{"formula": "NiPdCuGa", "sg": "I4̄m2", "xc": "r2SCAN", "G [GPa]": 60.4, "modulus of elasticity in tension [GPa]": 163, "transverse contraction ratio": 0.35, "D_calc [g/cm^3]": 9.85, "bulk modulus of elasticity [GPa]": 181, "universal elastic anisotropy (AU)": 1.1}
{"formula": "BaRh₆SiSb₃", "sg": "P6̄m2", "xc": "r2SCAN", "minimum Rh–Si interatomic distance [Å]": 2.48, "minimum Rh–Sb interatomic distance [Å]": 2.66, "minimum Ba–Sb interatomic distance [Å]": 3.23}
{"formula": "CsCl-type EuS", "xc": "HSE06", "calculated bandgap [eV]": 0.72, "observed": "EuS (Fm-3m): band gap 1.64 eV (optical absorption edge)"}
{"formula": "Cs₂PdI₂Cl₂", "sg": "Pmm2", "xc": "r2SCAN+rVV10", "energy above the ground-state hull [meV atom⁻¹]": 53, "cohesive energy per atom [eV per atom]": 3.05, "D_calc [g/cm^3]": 3.96, "spin-orbit-corrected formation energy per atom [eV per atom]": -1.394}
{"formula": "Pt₉SnSb₂", "sg": "P2/m", "xc": "r2SCAN", "ε2^inter(0.5 eV)": 49, "ε2^inter(0.75 eV)": 35, "ε2^inter(1 eV)": 23, "ε2^inter(1.25 eV)": 19, "ε2^inter(1.5 eV)": 21, "ε2^inter(2 eV)": 36}
{"formula": "BaMgMnTe3", "sg": "Cmcm", "xc": "HSE06", "calculated bandgap [eV]": 2.03}
{"formula": "Cu4Mg2V6O21", "sg": "P1", "xc": "r2SCAN", "conduction-band density-of-states effective mass [m0]": 3.8, "effective conduction band density of states (300 K) [cm⁻³]": 1.8e+20, "energy offset of the next same-spin conduction band [eV]": 0.06, "spin splitting between the conduction band edges [eV]": 0.13, "effective mass (holes) [m0]": 24, "density of states effective mass of holes [m0]": 6.6}
{"formula": "Sc₂AgAu₃", "sg": "P4mm", "xc": "r2SCAN", "mean imaginary part of the interband dielectric function from 800 to 2500 nm": 11}